{"formula": "Rh2VSn", "sg": "Fm-3m, no. 225", "measured": "volume 14.84 Å³/atom (diffraction)", "xc": "PET-OMat-S (machine-learned potential)", "volume [A^3/atom]": 15.6}
{"formula": "TiSnS4", "sg": "P-3m1, no. 164", "xc": "vdW-DF", "volume [A^3/atom]": 23.4}
{"formula": "Pb2SbNbO6", "sg": "Pmm2, no. 25", "xc": "SevenNet-l3i5 (machine-learned potential)", "volume [A^3/atom]": 17.1}
{"formula": "ZrSi", "sg": "Cmcm", "measured": "volume 17.49 Å³/atom (diffraction)", "xc": "LDA", "volume [A^3/atom]": 19.7}
{"formula": "LaY3Mn4O12", "sg": "P-42m, no. 111", "xc": "PBE+U", "volume [A^3/atom]": 11.7}
{"formula": "CuPb2Sn2", "sg": "Ccc2, no. 37", "xc": "r2SCAN", "volume [A^3/atom]": 25.8}
{"formula": "ZrMoN2", "sg": "P-6m2", "case": "-0.5% uniaxial strain along [1-100]", "xc": "PET-OMAD-S (machine-learned potential)", "volume [A^3/atom]": 10.7}
{"formula": "CaCu2Ge2", "sg": "I4/mmm, no. 139", "xc": "PET-OMAD-S (machine-learned potential)", "volume [A^3/atom]": 16.9}
{"formula": "ScTaO4", "sg": "Cmmm, no. 65", "xc": "PBE", "volume [A^3/atom]": 12.2}
{"formula": "ordered GaP0.5As0.5", "sg": "Pmn21, no. 31", "xc": "LDA", "volume [A^3/atom]": 20.9}
{"formula": "Ga4PBi2Sb", "sg": "I-42m", "xc": "PBE", "volume [A^3/atom]": 29.0}
{"formula": "BiAs", "sg": "R3m, no. 160", "xc": "rVV10", "volume [A^3/atom]": 30.0}
{"formula": "Zr4Co2In5", "sg": "P2/m, no. 10", "xc": "PBE", "volume [A^3/atom]": 20.7}
{"formula": "Fe2Pt3Ni3", "sg": "Pmm2", "case": "+0.8% biaxial strain in the (001) plane", "xc": "PET-OMat-S (machine-learned potential)", "volume [A^3/atom]": 13.2}
{"formula": "Hf2Nb3N5", "sg": "R-3m, no. 166", "case": "at 20 GPa", "xc": "PET-OMat-S (machine-learned potential)", "volume [A^3/atom]": 10.6}
{"formula": "W2TeO9", "sg": "P4/mmm, no. 123", "xc": "PET-OMAD-S (machine-learned potential)", "volume [A^3/atom]": 14.2}
{"formula": "rock-salt ScN", "measured": "volume 10.94 Å³/atom (diffraction)", "xc": "TPSS", "volume [A^3/atom]": 11.5}
{"formula": "NiAlF5", "sg": "C2/m, no. 12", "case": "-1.6% biaxial strain in the (001) plane", "xc": "PBEsol", "volume [A^3/atom]": 11.0}
{"formula": "Al7Te10", "sg": "R32, no. 155", "case": "+1% biaxial strain in the (10-10) plane", "xc": "PET-OMat-S (machine-learned potential)", "volume [A^3/atom]": 34.7}
{"formula": "SnS2", "sg": "Fd-3m, no. 227", "xc": "PET-OMat-S+D3(BJ) (machine-learned potential)", "volume [A^3/atom]": 23.0}
{"formula": "MgCd2ZnO4", "sg": "Amm2", "xc": "PBEsol", "volume [A^3/atom]": 13.9}
{"formula": "Ni2ZnGe", "sg": "Fm-3m, no. 225", "case": "at 3 GPa", "xc": "PBE", "volume [A^3/atom]": 12.1}
{"formula": "Y3Sc2GaN6", "sg": "P3m1, no. 156", "case": "+0.8% biaxial strain in the (11-20) plane", "xc": "PBEsol", "volume [A^3/atom]": 12.6}
{"formula": "rock-salt ZrN", "sg": "Fm-3m", "measured": "volume 11.99 Å³/atom (diffraction)", "xc": "PBEsol", "volume [A^3/atom]": 11.9}
{"formula": "trigonal Se", "case": "at 6 GPa", "measured": "Se (P3121) at ambient pressure: volume 27.26 Å³/atom (diffraction)", "xc": "PET-MAD-S 1.6+D3(BJ) (machine-learned potential)", "volume [A^3/atom]": 22.1}
{"formula": "ScBN2", "sg": "P3m1, no. 156", "xc": "PBEsol", "volume [A^3/atom]": 9.7}
{"formula": "MgCd3S2Se2", "sg": "P3m1", "xc": "PBEsol+D3", "volume [A^3/atom]": 25.1}
{"formula": "Si3Ge2Sn", "sg": "P3m1, no. 156", "case": "-0.5% biaxial strain in the (0001) plane", "xc": "LDA", "volume [A^3/atom]": 22.1}
{"formula": "Sr2SnS4", "sg": "Ama2, no. 40", "case": "-1% uniaxial strain along [100]", "measured": "unstrained Sr2SnS4 (Ama2): volume 26.61 Å³/atom (diffraction)", "xc": "r2SCAN", "volume [A^3/atom]": 27.3}
{"formula": "AlBSb2", "sg": "R3m", "xc": "PBEsol", "volume [A^3/atom]": 23.4}
{"formula": "In4NAs3", "sg": "Cmmm", "xc": "PET-OMAD-S (machine-learned potential)", "volume [A^3/atom]": 20.1}
{"formula": "ordered W0.6Mo0.4Si2", "sg": "C2/m, no. 12", "case": "-0.5% uniaxial strain along [001]", "xc": "PET-OMAD-S (machine-learned potential)", "volume [A^3/atom]": 13.3}